Computed values

We ran LDA (VWN) on VOCl in Pmmn (under biaxial strain of -2.4% in the (001) plane) and found that its total magnetic moment per atom is 0.67 μ_B/atom.

As measured, InP (F-43m) has a static permittivity of 12.35 (cubic). When cubic InP in F-43m is calculated with r2SCAN (remark: doubtful), the low-frequency dielectric constant is 12.7.

When Al5P4As in Imm2 (-1% [100] uniaxial strain) is calculated with GFN1-xTB (tight binding), the average volume per atom is 21.4 Å³/atom.

Experiment gives SnO2 (Pbcn) a band gap of 3.74 eV (film, optical transmission). When columbite-type SnO2 (-2.25% [100] uniaxial strain) is calculated with HSE03, the theoretical band gap E_g is 2.86 eV.

When BiLi6CsO6 in R-3m is calculated with PBE (remark: without LO-TO splitting), the top zone-centre optical mode is 528 1/cm.

When Mn2ZnS3 in Immm (+4.5% uniaxial strain along [001], other dimensions held) is calculated with LDA (remark: not the ground state), the total magnetic moment per atom is 1.45 μ_B/atom.

We ran PBE+D3(BJ) on TiHf2S6 in P-3m1 and found that its theoretical band gap E_g is 0.28 eV.

We ran PET-MAD-S 1.6 (machine-learned potential) on AlGaNP in Pmm2 and found that its average volume per atom is 15.1 Å³/atom.

When GeTa3C3Sn in R3m is calculated with TPSS, the near-Fermi-level density of states (DOS, window half-width ≈ 0.2 eV) is 0.507 states/eV per atom.

We ran PET-MAD-S 1.6 (machine-learned potential) on MoMg2N2F in P-6m2 and found that its formation energy is -1.40 eV/atom.

When FeZr6Te2 in P-62m (+3% [1-100] uniaxial strain) is calculated with PET-OMat-S (machine-learned potential), the energy relative to the unstrained structure is 6.504 meV atom⁻¹ and the σ (uniaxial, tension positive) is 3.253 GPa.

We ran PBEsol on a two-dimensional crystal of HgBr2 (remark: without LO-TO splitting) and found that its top zone-centre optical mode is 165 1/cm.

When a two-dimensional crystal of Ge2SSe (under an in-plane biaxial strain of -1%) is calculated with PBE (remark: doubtful), the ionization potential is 4.20 eV.

We ran mBJ on Al2BiScO6 in R3 (-0.8% [0001] uniaxial strain) and found that its orientationally averaged effective hole mass (harmonic average) is 1.775 m_0.

When Sn2InAu in P4mm is calculated with PET-OMAD-S (machine-learned potential), the bulk modulus B is 61 GPa.

We ran HSE06@PBE on Zr2SrBaO6 in R3m and found that its theoretical band gap E_g is 5.20 eV.